Compound; Symmetry; System; Method; Remark; Volume per atom [Å3/atom]; observed
CO2; Pbcn; -; rVV10; -; 14; CO2 (Pa-3): volume = 14.82 Å³/atom (150 K, diffraction)
Rh3Co4Pt; Pmm2; -; SevenNet-0 (machine-learned potential); -; 13; -
C6H2Br2N2O; P212121; at 4 GPa; r²SCAN+D3(BJ); -; 12; C6H2Br2N2O (P212121) at ambient pressure: volume = 13.87 Å³/atom (200 K, diffraction)
PtTaNbTe6; Cm; -3% biaxial strain in the (001) plane; rVV10; -; 27; -
W3FeS4; P-1; -; PBEsol; -; 16; -
La2SbTe; Fd-3m; -; PBEsol; -; 33; -
GeH3BrClF; Pnma; -; r²SCAN+rVV10; -; 19; -
Hf4Ni3Zn; P4/mmm; -; r²SCAN+rVV10; -; 16; -
KBaHgSb; P-43m; -; PBEsol; -; 35; -
Mo2Co3Ag2; R3m; -; r²SCAN; -; 14; -
MgZrPd2; P4/mmm; -; TM; -; 17; -
UPd2Ge2; I4/mmm; -; r²SCAN; "not the ground state; doubtful"; 19; -